Simulation summary

## monoclinic ZrCl4 (zirconium chloride) in P2/c, #13, [010], [001] shear strain component = +0.75%
PBE+D3(BJ) results
remark: doubtful
reciprocal of the direction-averaged inverse hole effective mass: 1.855 m₀

## tetragonal AuBS2 in I-42d, #122
DFT-PBE results
reciprocal of the direction-averaged inverse hole effective mass: 0.665 m₀

## orthorhombic ordered Sn0.5Si0.5O2 in Pmma, #51, cell parameters taken from GeSiO4
DFT (r2SCAN) results
remark: doubtful
reciprocal of the direction-averaged inverse hole effective mass: 1.218 m₀

## monoclinic Ag2PbO2 (silver plumbite) in C2/c, #15, under biaxial strain of -4.5% in the (001) plane
DFT (r2SCAN) results
remark: doubtful
reciprocal of the direction-averaged inverse hole effective mass: 1.054 m₀

## monoclinic P2TaNbO8 in Pm, #6
DFT-PBE results
remark: doubtful
reciprocal of the direction-averaged inverse hole effective mass: 4.097 m₀

## orthorhombic ordered Ga0.2Al0.8Sb in Imm2, #44, +2% [010] uniaxial strain, lateral dimensions fixed
DFT-PBEsol results
reciprocal of the direction-averaged inverse hole effective mass: 0.134 m₀
strain energy: 3.394 meV/atom
uniaxial stress σ (positive in tension): 1.861 GPa

## trigonal BaCa2Sb2 in P-3m1, #164
RPBE results
reciprocal of the direction-averaged inverse hole effective mass: 0.548 m₀

## trigonal Sc2Ge2S5 in P-3m1, #164
rVV10 results
reciprocal of the direction-averaged inverse hole effective mass: 0.559 m₀

## MgPbAl4O8 in F-43m
DFT-PBEsol results
remark: doubtful
reciprocal of the direction-averaged inverse hole effective mass: 1.846 m₀

## tetragonal zirconium oxide sulfide in P4/nmm, #129, under biaxial strain of -1.2% in the (110) plane
DFT (r2SCAN) results
reciprocal of the direction-averaged inverse hole effective mass: 0.495 m₀
strain energy: 4.421 meV/atom
⟨σ∥⟩ (tension positive): -4.371 GPa

## tetragonal RbNaPb2Cl6 in P4/mmm, #123
DFT (LDA) results
reciprocal of the direction-averaged inverse hole effective mass: 0.135 m₀

## trigonal WMo3Se2Te6 in P3m1, #156, +3% [1-100] uniaxial strain, lateral dimensions fixed
rev-vdW-DF2 results
reciprocal of the direction-averaged inverse hole effective mass: 1.466 m₀
strain energy: 8.556 meV/atom
uniaxial stress σ (positive in tension): 3.776 GPa

## demicheleite-(Cl) (bismuth thiochloride), -4.5% [010] uniaxial strain, lateral dimensions fixed
PBE+D3(BJ) results
reciprocal of the direction-averaged inverse hole effective mass: 0.613 m₀
strain energy: 12.85 meV/atom
uniaxial stress σ (positive in tension): -3.437 GPa

## monoclinic Li2GaInO4 in C2/m, #12
DFT-PBEsol results
remark: doubtful
reciprocal of the direction-averaged inverse hole effective mass: 1.282 m₀

## cubic MgCdAl4O8 in F-43m, #216
DFT-PBE results
reciprocal of the direction-averaged inverse hole effective mass: 1.081 m₀

## 4H-carborundum, under biaxial strain of +1.5% in the (0001) plane
revPBE results
reciprocal of the direction-averaged inverse hole effective mass: 0.591 m₀
strain energy: 7.590 meV/atom
⟨σ∥⟩ (tension positive): 7.976 GPa
expt.: unstrained SiC (4H, P63mc): hole mass = 1 m_e (density-of-states)

## monoclinic SnSi5C6 in C2, #5, +2.4% biaxial strain in (100), no Poisson relaxation
DFT (r2SCAN) results
reciprocal of the direction-averaged inverse hole effective mass: 0.473 m₀
strain energy: 20.57 meV/atom
⟨σ∥⟩ (tension positive): 11.89 GPa

## orthorhombic TiSnSi2O8 in Pmmm, #47
DFT (r2SCAN) results
reciprocal of the direction-averaged inverse hole effective mass: 1.640 m₀

## monoclinic MgSn3O4 in Cm, #8
PBE+D3 results
reciprocal of the direction-averaged inverse hole effective mass: 1.611 m₀

## trigonal GaBP2 in P3m1, #156
MS2 results
reciprocal of the direction-averaged inverse hole effective mass: 0.329 m₀

## monoclinic NiPS3 (nickel hexathiohypodiphosphate) in C2/m, #12, under biaxial strain of +0.5% in the (001) plane
r2SCAN+rVV10 results
reciprocal of the direction-averaged inverse hole effective mass: 1.017 m₀
maximum spin magnetic moment on a single atom: 1.362 Bohr magnetons
strain energy: 0.486 meV/atom
⟨σ∥⟩ (tension positive): 0.954 GPa
expt.: unstrained NiPS3 (C2/m): ordered moment = 1.05 μB (for Ni, by neutron diffraction)

## LiSbS2 in R-3m
DFT-PBEsol results
reciprocal of the direction-averaged inverse hole effective mass: 0.856 m₀
isotropic shear modulus μ (Hill approximation): 30.05 GPa
E_Hill: 74.95 GPa
C11: 104.8 GPa
C12: 32.51 GPa

## BiSbS3, 2D sheet, under an in-plane biaxial strain of +6%
PBEsol+D3(BJ) results
remark: doubtful: the gap is so narrow that the bands may be inverted
reciprocal of the direction-averaged inverse hole effective mass: 1.177 m₀

## rhombohedral PbSnI6 in R3, #146, uniaxially strained by -0.8% along [11-20]
rev-vdW-DF2 results
reciprocal of the direction-averaged inverse hole effective mass: 0.909 m₀
strain energy: 0.123 meV/atom
uniaxial stress σ (positive in tension): -0.114 GPa

## wurtzite InP in P63mc, -3% biaxial strain in the (11-20) plane
mBJ results
reciprocal of the direction-averaged inverse hole effective mass: 0.327 m₀
expt.: InP (P63mc): hole mass = 0.81 m_e (nanostructure, along c, magneto-photoluminescence up to 29 T)

## orthorhombic ordered Sn0.25Ge0.75O2 in Cmmm, #65, -4.5% [001] uniaxial strain, lateral dimensions fixed
r2SCAN+D3(BJ) results
reciprocal of the direction-averaged inverse hole effective mass: 1.331 m₀
strain energy: 40.22 meV/atom
uniaxial stress σ (positive in tension): -29.49 GPa

## rhombohedral GeSi6 in R3m, #160, under biaxial strain of -1% in the (0001) plane
TPSS results
reciprocal of the direction-averaged inverse hole effective mass: 0.225 m₀

## rhombohedral Bi2STe2 in R3m, #160
GLLB-SC results
reciprocal of the direction-averaged inverse hole effective mass: 0.174 m₀

## tetragonal zirconium oxide, uniaxially strained by +3.6% along [110]
DFT-PBEsol results
reciprocal of the direction-averaged inverse hole effective mass: 1.342 m₀
strain energy: 17.91 meV/atom
uniaxial stress σ (positive in tension): 14.61 GPa

## rhombohedral LiYPCl in R3m, #160, under biaxial strain of +2.25% in the (0001) plane
r2SCAN+rVV10 results
reciprocal of the direction-averaged inverse hole effective mass: 2.351 m₀
strain energy: 7.593 meV/atom
⟨σ∥⟩ (tension positive): 2.426 GPa

## In3AlN4 in Pm
optB86b-vdW results
reciprocal of the direction-averaged inverse hole effective mass: 0.182 m₀

## monoclinic hafnium dioxide in P2_1/c, #14, under biaxial strain of +1.5% in the (001) plane
DFT-PBE results
reciprocal of the direction-averaged inverse hole effective mass: 2.362 m₀